| Compound | Theory | V/N [A^3/atom] | expt. |
|---|---|---|---|
| CaC2-type cerium dicarbide | LAK | 16.7 | volume 16.21 Å³/atom (diffraction) |